When Au3Tl2InO6 (space group C2/m) is calculated with DFT (PBEsol), the cell volume per atom is 15.7 Å3/atom.
We ran hybrid DFT (HSE06) on wolframite-type MgMoO<sub>4</sub> (-3.6% (001) biaxial strain) and found that its theoretical band gap is 3.94 eV. When MgMoO4 (C2/m) is measured, the optical gap is 4.97 eV (the energy at which the edge's Urbach tails converge, from 100 to 500 K, by optical absorption, on a single crystal).
When LiCu<sub>3</sub>TiTe<sub>4</sub> (space group P-43m) is calculated with hybrid DFT (HSE06), the cell volume per atom is 25.5 Å3/atom.
When BaSrLa<sub>2</sub>F<sub>10</sub> (space group C2) is calculated with DFT (PBEsol) (remark: doubtful), the harmonic mean of the directional hole effective masses is 2.514 m_0.
We ran AM05 on MgLaZnIn<sub>2</sub> (space group I4mm) and found that its enthalpy of formation is -0.34 eV per atom.
When Mg<sub>2</sub>CuGaSe<sub>4</sub> (space group I-42m) (+1.6% uniaxial strain parallel to [110]) is calculated with hybrid DFT (HSE06), the theoretical lowest direct bandgap is 2.181 eV.
When InBiS4 (space group P2/c) is calculated with DFT (PBEsol), the lowest optical-branch frequency at the BZ center (negative for an imaginary mode) is -33.98 cm⁻¹.
When Re<sub>5</sub>Ga (space group Cmmm) (+3% (100) biaxial strain) is calculated with DFT (r2SCAN), the a is 3.846 angstrom, the length of lattice vector b is 11.36 angstrom, the lattice parameter c is 4.126 angstrom, the crystallographic density D<sub>x</sub> is 18.43 g/cm3, the average nearest-neighbor distance ⟨d<sub>NN</sub>⟩ is 2.665 angstrom and the minimum first-shell coordination distance d<sub>min</sub> of Re is 2.575 angstrom.
When Zr<sub>2</sub>CdC (space group P6<sub>3</sub>/mmc) (in the Zr<sub>2</sub>InC lattice) is calculated with DFT (PBEsol), the electrical resistivity at 300 K is 40.6 micro-ohm cm.
We ran DFT (PBEsol) on MoPt2-type WPt<sub>2</sub> (+3% (001) biaxial strain) and found that its cell volume per atom is 15.6 Å3/atom.
We ran DFT (r2SCAN) on Rb<sub>2</sub>AsPSe<sub>6</sub> (space group Imm2) and found that its enthalpy of formation is -0.58 eV per atom.
We ran DFT (PBEsol) on L12 TaIr3 (space group Pm-3m) (at 2 GPa) and found that its lowest optical-branch frequency at the BZ center (negative for an imaginary mode) is 133.6 cm⁻¹.
When L10 CoPt is calculated with optB86b-vdW, the magnetic moment is 1.10 μB/atom. When CoPt (P4/mmm) is measured, the net moment is 1.2 μB/atom.
We ran PBEsol+SOC on NiNO<sub>2</sub>F<sub>6</sub> (space group Cmmm) (1.5 GPa) and found that its density of states N(E) averaged over approximately E<sub>F</sub> ± 0.2 eV is 0.671 states/eV per atom, its maximum atom-resolved spin moment is 0.368 μB and its maximum on-site orbital magnetic moment (absolute value) is 0.042 μB.
We ran PET-OMat-S (machine-learned potential) on Ti<sub>2</sub>VRh (space group P4/mmm) and found that its Voigt–Reuss–Hill shear modulus is 57.98 GPa, its isotropic Young's modulus in the Voigt–Reuss–Hill (VRH) scheme is 155.0 GPa, its C<sub>11</sub> is 211.1 GPa, its C<sub>12</sub> is 150.4 GPa, its C<sub>13</sub> is 114.3 GPa and its C<sub>33</sub> is 243.3 GPa.
We ran SCAN+rVV10 on chalcopyrite CdSiAs<sub>2</sub> (space group I-42d) (+3% [110]/[001] shear strain) and found that its strain-induced change in total energy is 2.736 meV atom⁻¹ and its shearing stress is 1.435 GPa.
We ran DFT (r2SCAN) on LaTeF (space group P-6m2) and found that its C<sub>13</sub> is 34.06 GPa, its C<sub>33</sub> is 121.0 GPa, its C<sub>44</sub> is 39.06 GPa, its Voigt-Reuss-Hill Poisson ratio ν<sub>VRH</sub> is 0.267, its aggregate compressional wave velocity V<sub>P</sub> is 4.356 km/s and its aggregate shear-wave velocity V<sub>S</sub> is 2.456 km/s.
We ran WC on NaLiZnSe2 (space group P3m1) and found that its harmonic mean of the directional hole effective masses is 0.443 m_0.
We ran vdW-DF-C09 on SrMg<sub>2</sub>H<sub>6</sub> (space group P-31m) (-2.25% (11-20) biaxial strain) and found that its strain-induced change in total energy is 2.905 meV atom⁻¹ and its average in-plane stress (tensile positive) is -1.637 GPa.
We ran DFT (r2SCAN) on Cu3AsS4 (space group P-43m) (+1% biaxial strain in the (111) plane) (remark: without LO-TO splitting) and found that its top zone-centre optical mode is 320 cm⁻¹.
When Cs4BeBi2 (space group R-3m) is calculated with r2SCAN0, the theoretical lowest direct bandgap is 2.110 eV.
When CdHg3ZnS5 (space group R3m) is calculated with AM05, the enthalpy of formation is -0.33 eV per atom.
When Sn<sub>2</sub>SO<sub>2</sub> (space group Cm) is calculated with r2SCAN+rVV10 (remark: doubtful: the cell and its end members may not have kept one structure), the ΔH<sub>mix</sub> relative to Sn<sub>2</sub>O<sub>3</sub> (C2/m) and Sn<sub>2</sub>S<sub>3</sub> (C2/m) is 49.39 meV atom⁻¹.
When ZnZr<sub>2</sub>N (space group R-3m) is calculated with DFT (PBEsol), the electrical resistivity at 300 K is 43.2 micro-ohm cm.
We ran optB88-vdW on ReSSe (space group P-3m1) (remark: without LO-TO splitting) and found that its top zone-centre optical mode is 361 cm⁻¹.
We ran DFT (PBEsol) on Ga<sub>2</sub>Se<sub>3</sub> (space group I4<sub>1</sub>md) and found that its ε<sub>∞</sub> (isotropic average) is 6.254, its mean long-wavelength refractive index is 2.501 and its birefringence Δn (n<sub>e</sub> − n<sub>o</sub>) is -0.101. When Ga2Se3 (F-43m) is measured, the refractive index is 2.7 (Wemple-DiDomenico fit to the index from reflectance below the gap). When Ga2Se3 (phase not stated) is measured, the electronic permittivity is 8.9.
When Fr<sub>2</sub>AsCl<sub>5</sub> (space group I4mm) is calculated with DFT (r2SCAN) (remark: without LO-TO splitting), the top zone-centre optical mode is 364 cm⁻¹.
When InSn (space group P4/mmm) is calculated with rMS-RPBEl, the density of states N(E) averaged over approximately E<sub>F</sub> ± 0.2 eV is 0.503 states/eV per atom and the mean Fermi velocity ⟨v<sub>F</sub>⟩ is 11.81 10⁵ m/s.
We ran DFT (r2SCAN) on LaInSe<sub>3</sub> (space group P2<sub>1</sub>/m) and found that its aggregate shear-wave velocity V<sub>S</sub> is 1.448 km/s and its θ<sub>D</sub>^el is 156.7 K.
When Si4GeSn3 (space group Cmm2) is calculated with DFT-LDA, the lowest optical-branch frequency at the BZ center (negative for an imaginary mode) is 60.01 cm⁻¹.
We ran DFT (PBEsol) on Ta<sub>5</sub>Mo<sub>2</sub> (space group R-3m) and found that its density of states N(E) averaged over approximately E<sub>F</sub> ± 0.2 eV is 0.969 states/eV per atom, its Voigt–Reuss–Hill shear modulus is 74.11 GPa, its isotropic Young's modulus in the Voigt–Reuss–Hill (VRH) scheme is 200.5 GPa, its C<sub>11</sub> is 314.8 GPa, its C<sub>12</sub> is 185.8 GPa and its C<sub>13</sub> is 168.9 GPa.
We ran r2SCAN-L on Pd3In (space group Immm) and found that its density of states N(E) averaged over approximately E<sub>F</sub> ± 0.4 eV is 0.528 states/eV per atom.